DFT results

Compound  Symmetry  System  Functional  Mean atomic volume [Å³ per atom]  lab value
BaCaTi<sub>2</sub>O<sub>6</sub>  P4/mmm  P4/mmm ordering, 33% unlike pairs  DFT-r2SCAN  12  -
LaRuSi  P4/nmm  -  SevenNet-0 (machine-learned potential)  21  volume 20.92 Å³/atom (diffraction)
ellisite (Tl<sub>3</sub>AsS<sub>3</sub>)  R3m  -  DFT-PBEsol  26  volume 26.41 Å³/atom (diffraction)
ZnCdGa<sub>4</sub>O<sub>8</sub>  F-43m  -  DFT-PBEsol  11  -
MgFeO<sub>2</sub>  R-3m  under biaxial strain of -0.8% in the (0001) plane  PET-OMat-S (machine-learned potential)  10  -
ZrSn<sub>3</sub>S<sub>8</sub>  R-3m  -  DFT-PBEsol  23  -
SnPtS<sub>4</sub>  P2/m  -  PBE+D3(BJ)  20  -
BAlN<sub>2</sub>  P-6m2  -  DFT-PBE  10  -